Within PET-OMat-S+D3(BJ) (machine-learned potential), Tl2GaAl2N5 (I-4m2) is found to have a volume per atom of 13.2 Å³ per atom.
Within r2SCAN, CaLa2ZrO6 (#146) is found to have a volume per atom of 15.0 Å³ per atom.
When MgV2O6 (C2/m) is measured, the volume is 11.28 Å³/atom (diffraction). magnesium metavanadate (#162) was studied in r2SCAN+rVV10, where its volume per atom equals 10.0 Å³ per atom.
Experiment gives unstrained BaVAs2O8 (P21/c) a volume of 13.99 Å³/atom (diffraction). BaVAs2O8 (#12) (-0.5% biaxial strain parallel to (001)) was studied in CHGNet 0.3.0 (machine-learned potential), where its volume per atom equals 15.1 Å³ per atom.
Experiment gives CsCNS (Pnma) a volume of 26.31 Å³/atom (diffraction). CsCNS (Pbcm) was studied in r2SCAN, where its volume per atom equals 26.9 Å³ per atom.
Within MACE-MPA-0 (machine-learned potential), Sc2NiAl3 (#166) is found to have a volume per atom of 16.8 Å³ per atom.
NbTa4Mo (#12) was studied in MACE-MPA-0 (machine-learned potential), where its volume per atom equals 17.7 Å³ per atom.
Within PET-MAD-S 1.6+D3(BJ) (machine-learned potential), SnCl3Br (#31) is found to have a volume per atom of 32.6 Å³ per atom.
NaBaTiBiO6 (#216) was studied in LDA, where its volume per atom equals 12.9 Å³ per atom.
Ni2CoSn (#216) was studied in r2SCAN, where its volume per atom equals 12.9 Å³ per atom.
Ba2LaIrO6 (#12) (+0.5% biaxial strain parallel to (001)) was studied in PBEsol, where its volume per atom equals 15.5 Å³ per atom.
In experiments on unstrained Se (P21/c), the volume is 28.47 Å³/atom (173 K, diffraction). elemental selenium (#15) (+1% biaxial strain parallel to (001)) was studied in PET-OMat-S+D3(BJ) (machine-learned potential), where its volume per atom equals 28.5 Å³ per atom.
Mg4LaAl3 (#123) (-1% biaxial strain parallel to (100)) was studied in r2SCAN, where its volume per atom equals 23.8 Å³ per atom.
Within HSE06, Au8Zn2Al (#12) (-1% biaxial strain parallel to (100)) is found to have a volume per atom of 16.7 Å³ per atom.
Mo5Ru3Ni2 (#8) (under 10 GPa) was studied in PET-OMat-S (machine-learned potential), where its volume per atom equals 13.7 Å³ per atom.
Pd2Zn3 (#164) was studied in r2SCAN, where its volume per atom equals 15.9 Å³ per atom.
Hf3Ru4Zn (#166) (+1% biaxial strain parallel to (0001)) was studied in r2SCAN, where its volume per atom equals 16.1 Å³ per atom.
Rb3K2AgSb2 (#166) was studied in r2SCAN, where its volume per atom equals 39.3 Å³ per atom.
Ta2Nb5 (#139) was studied in PBEsol, where its volume per atom equals 17.5 Å³ per atom.
Within PBEsol, InAl4P4N (#44) is found to have a volume per atom of 19.1 Å³ per atom.
Within PET-OMAD-S (machine-learned potential), Sn5S2SeTe2 (#166) is found to have a volume per atom of 26.9 Å³ per atom.
Mg5S2SeTe2 (#12) was studied in PBEsol, where its volume per atom equals 21.3 Å³ per atom.
In the lab, As4S3 (Pnma) shows a volume of 26.08 Å³/atom (diffraction). Within r2SCAN+D3(BJ), dimorphite (tetraarsenic trisulfide) is found to have a volume per atom of 26.4 Å³ per atom.
Hg3Sn3S2Te4 (#99) was studied in r2SCAN, where its volume per atom equals 28.5 Å³ per atom.